crystal & space group & case & functional & result & lab value \\
\hline
Zr$_2$Tm & P6/mmm & - & r2SCAN, quasi-harmonic to first order & mean linear thermal expansion at 300 K by r2SCAN 8.2 10⁻⁶/K; mean linear thermal expansion from 300 to 1000 K by r2SCAN 8.7 10⁻⁶/K; mean Grüneisen parameter at 300 K by r2SCAN 1.13; thermal pressure coefficient at 300 K by r2SCAN 1.87 MPa/K & - \\
Hf$_4$B$_2$N$_3$ & P-3m1 & spin-orbit: if heavy & Ziman's formula (on r2SCAN's electron-phonon coupling, with PBEsol's spin-orbit correction) & rise of the phonon-limited resistivity with temperature at 300 K in r2SCAN, with any correction for spin-orbit coupling 0.411 % per K & - \\
FeNi$_2$S$_3$ & Pnma & - & r2SCAN & formation energy -0.5 eV per atom & - \\
Si$_{11}$As$_4$ & F-43m & carriers: both & PBEsol, with HSE06's band energies & electron mobility from full matrix elements, along the best axis 1000 cm²/(V s); weighted electron mobility, the mobility times the density-of-states mass to the power 3/2 890 cm²/(V s); momentum relaxation time of electrons 160 fs; size of the Seebeck coefficient with 10¹⁸ electrons per cm³, by that model 410 μV/K; acoustic phonons' share of the electrons' resistance, to the nearest 5% 20 %; electrons' density-of-states mass on HSE06's bands 0.92 mₑ & - \\
Co$_2$Mn & P-3m1 & - & r2SCAN & net magnetic moment 2.4 μB per atom & - \\
trifluoramine oxide & P2$_1$/c & (010) surface plane & r2SCAN+rVV10 & surface energy 0.1 J/m² & - \\
copper(II) tantalate & P2$_1$/c & - & r2SCAN & largest atomic moment 0.71 μB; magnetisation 0.00 T; lead of parallel spins over the best other order -2 meV per magnetic atom & - \\
ZnMgO$_2$ & I4$_1$/amd & start: r²SCAN & G0W0 from r2SCAN & least direct gap by G0W0 from r2SCAN 5.62 eV; excess of the least direct gap over the band gap by G0W0 from r2SCAN 1.16 eV & ZnMgO2 (alloy, P63mc): band gap = 4.5 eV (film) \\
CuLi$_3$O$_2$F$_2$ & C2/m & (101) surface plane & r2SCAN+rVV10 & ionization potential 5.9 eV & - \\
Sc$_4$ZnGe$_3$O$_4$ & P-4m2 & (102) surface plane & PBEsol & surface energy 0.9 J/m² & - \\
CuAl2S4 & Fd-3m & - & r2SCAN & formation energy -1.0 eV per atom & - \\
ZrHf$_2$O$_6$ & Imma & - & HSE06 & theoretical least direct gap 5.66 eV & - \\
TiN$_3$ & P4/mmm & - & r2SCAN & highest vibration at Γ, without the longitudinal shift 2165 cm⁻¹; lowest optical vibration 233 cm⁻¹; root-mean-square frequency of the vibrations 704 cm⁻¹ & - \\
Ca$_2$Na$_3$KSi$_2$S$_8$ & P2 & temperature: 300 & r2SCAN & lattice thermal conductivity along c at 300 K by the Boltzmann equation in r2SCAN 0.84 W/(m K) & - \\
Ba2SrOs3Ir3B6 & I-4m2 & gap: HSE06 & Meep, on r2SCAN & mask's difference in best focus between two pitches 5.6 nm; contrast of the mask's dense lines 96.9 % & - \\
Zn$_2$AsN$_3$ & Cmc2$_1$ & - & r2SCAN+rVV10 & net magnetic moment 0.0 μB per atom & - \\